DFT results

Compound	Symmetry	System	Method	Remark	Result	experimental value
Ru₆ZrGe₃Si₃	P6̄m2	-	PBEsol	-	density of states within about 0.4 eV of the Fermi level 0.895 states/eV per atom	-
TaNb3N4	Pmm2	-	PET-MAD-S 1.6 (machine-learned potential)	-	shear modulus (Hill average) 178.7 GPa; Young's modulus (Hill average) 429.2 GPa; Poisson's ratio (Hill average) 0.201; longitudinal speed of sound in a polycrystal 6.899 km/s; transverse speed of sound in a polycrystal 4.221 km/s; elastic Debye temperature 630.2 K	-
SnAs	Fm3̄m	on the lattice of SnSb	optB86b-vdW	-	bulk modulus 23 GPa	-
AlVLa₂O₆	P4/mmm	-	PET-OMat-S (machine-learned potential)	-	volume 11.8 Å³/atom	-
ordered Al₀.₇₅In₀.₂₅N	Pm3̄m	at 6 GPa	PBE	doubtful	hole mass (harmonic mean over directions) 0.413 m_e	-
VSr₂BaO₅	I4/mcm	-	PBE+U	-	calculated gap between filled and empty bands at the mesh's k-points, which can be wider than the band gap (0 if under 0.1 eV) 1.36 eV	-
TaTiAlO₆	P4₂nm	-	RPBE	-	electron effective mass 1.45 m_e	-
Zn₁₀Ru₂Gd	Cmcm	-	PBE+U	-	volume 16.0 Å³/atom	-
Si₄CSn₃	Pm	at 1 GPa	PBEsol	doubtful: the k-mesh, or the interpolation on it, may be too coarse	density of states within about 0.2 eV of the Fermi level 0.200 states/eV per atom	-
wurtzite ZnS	-	started as wurtzite	PBE	-	static dielectric constant 9.2	ZnS (phase not stated): static permittivity = 8.37 (single crystal)
NbNaO₃	R3m	-	LDA	-	volume 12.0 Å³/atom	NbNaO3 (Pbcm): volume = 11.92 Å³/atom (diffraction)
NaFeRhF6	P42nm	-	r2SCAN	-	largest spin moment on one atom 3.740 μB	-
CsO	F4̄3m	at 1 GPa	PBE+D3(BJ)	-	density of states within about 0.2 eV of the Fermi level 3.295 states/eV per atom; mean Fermi velocity 0.901 10⁵ m/s	-
SnCe₃	Pm3̄m	on the lattice of La3Sn	PET-OMat-S (machine-learned potential)	without LO-TO splitting	highest zone-center phonon 94 cm-1	-
NbScBa₂O₆	Pmm2	-	PBEsol	doubtful	hole mass (harmonic mean over directions) 1.583 m_e	-
ScGdS₃	Pnma	-	PBE+U	-	magnetic moment 1.40 μB/atom	-
ordered CoGe₀.₂₅Si₀.₇₅	R3	-	MACE-MPA-0 (machine-learned potential)	-	volume 11.1 Å³/atom	-
CoHfGe₂Si₂	R3m	-3% biaxial strain in the (11-20) plane	PBE	-	volume 15.9 Å³/atom	-
Cu₂NiCo	P3m1	-	PET-OMat-S (machine-learned potential)	-	volume 11.3 Å³/atom	-
Nb4ZnPbC2	P-6m2	-	MACE-MPA-0 (machine-learned potential)	-	shear modulus (Hill average) 58.54 GPa; Young's modulus (Hill average) 153.9 GPa; elastic constant C11 242.3 GPa; elastic constant C12 108.8 GPa; elastic constant C13 91.27 GPa; elastic constant C33 188.1 GPa	-
ordered Mg₀.₅Zn₀.₅O	P3m1	at 2.5 GPa	LDA	-	mean electronic relative permittivity 3.769; long-wavelength refractive index (mean over directions) 1.941	-
Ru2Cu	P4/mmm	on the lattice of Al2Cu	LDA (VWN)	-	density of states within about 0.2 eV of the Fermi level 1.724 states/eV per atom; mean Fermi velocity 3.331 10⁵ m/s; largest spin moment on one atom 0.000 μB	-
KHF₂	I4/mcm	-1.2% biaxial strain in the (110) plane	HSE06@PBE	-	calculated smallest direct gap 9.865 eV	-
B1 ScN	-	-	PBEsol	-	volume 11.2 Å³/atom	volume = 11.46 Å³/atom (diffraction)
ordered GeS₀.₂₅Se₀.₇₅	Pm	at 8 GPa	rev-vdW-DF2	-	lattice constant a 4.012 Å; lattice constant b 3.761 Å; lattice constant c 10.32 Å; density 5.964 g/cm³; mean distance to the nearest neighbour 2.505 Å; shortest distance from Ge to its first shell of neighbours 2.399 Å	-
ZrCl₄	P2/c	-2.4% biaxial strain in the (001) plane	PBE+D3(BJ)	-	longest distance from Zr to its first shell of neighbours 2.669 Å; strain normal to the (001) plane 1.681 %	-
WHf₂C₃	I4/mmm	-	PBEsol	-	density of states within about 0.2 eV of the Fermi level 0.345 states/eV per atom; shear modulus (Hill average) 200.1 GPa; Young's modulus (Hill average) 488.5 GPa; elastic constant C11 517.4 GPa; elastic constant C12 231.5 GPa; elastic constant C13 117.2 GPa	-
perovskite AlSc₃N	-	on the lattice of Sc3InN	LDA	-	density of states within about 0.2 eV of the Fermi level 0.453 states/eV per atom; shear modulus (Hill average) 89.57 GPa; Young's modulus (Hill average) 211.0 GPa; elastic constant C11 231.4 GPa; elastic constant C12 48.06 GPa; elastic constant C44 88.20 GPa	unstrained AlSc3N (cubic, Pm-3m): Young's modulus = 249 GPa
hexagonal close-packed Ti	-	-	PBE	-	volume 17.4 Å³/atom	volume = 17.64 Å³/atom (diffraction)
TiAl₂SrO₆	R32	-	PBEsol	-	formation energy -2.93 eV/atom	-
Mg₃Sb₂P₄	P4̄3m	+2.4% biaxial strain in the (001) plane	r2SCAN	without LO-TO splitting	highest zone-center phonon 319 cm-1	-
Ni₆CoPd	R3̄m	-	SevenNet-l3i5 (machine-learned potential)	without LO-TO splitting	highest zone-center phonon 249 cm-1	-